[PBEsol] ZnSnCl6 (space group P312, no. 149): calculated bandgap energy = 1.22 eV
[PET-MAD-S 1.6 (machine-learned potential)] YPd6Sb (space group P4/mmm, no. 123), ε_[001] = +2.4%, uniaxial: cell volume per atom = 16.8 Å³/atom
[HSE06] Li2CdGeS3Se (space group Cm): K0 = 42 GPa
[r2SCAN] Lu6Se5 (space group C2/m, no. 12), -1.6% (001) biaxial strain: calculated bandgap energy = 0.00 eV
[rSCAN] Mn2CoPb (space group F-43m, no. 216): cell volume per atom = 15.6 Å³/atom
[evGW0@PBEsol] Ca2AlNS2 (space group Cmc21, no. 36): calculated bandgap energy = 4.39 eV
[optB88-vdW] Sn3HfSSe7 (space group Cm, no. 8), ε_[010] = +1%, uniaxial: cell volume per atom = 26.9 Å³/atom
[r2SCAN] Zr2TiWSi4 (space group Pm, no. 6), +2.25% (001) biaxial strain: d_max from W to its first coordination shell = 2.854 angstrom, lattice strain Δd/d0 of the (001) planes = -2.022 %
[MACE-MPA-0+D3(BJ) (machine-learned potential)] Er2CCl2 (space group P-3m1): cell volume per atom = 21.6 Å³/atom
[r2SCAN] 33R-SiC, +2.4% equibiaxial strain in (10-10), other strain components zero: avg. NN distance rNN = 1.900 angstrom, smallest first-neighbour distance of silicon = 1.899 angstrom, d_max from Si to its first coordination shell = 1.936 angstrom
[PBEsol] ordered GaP0.2As0.8 (space group Imm2, no. 44), -1.5% (001) biaxial strain: calculated bandgap energy = 0.73 eV [observed: unstrained GaP0.2As0.8 (alloy, F-43m): band gap = 1.62 eV (300 K)]
[mBEEF] Rh4Cu3Ag2 (space group Imm2, no. 44): calculated bandgap energy = 0.00 eV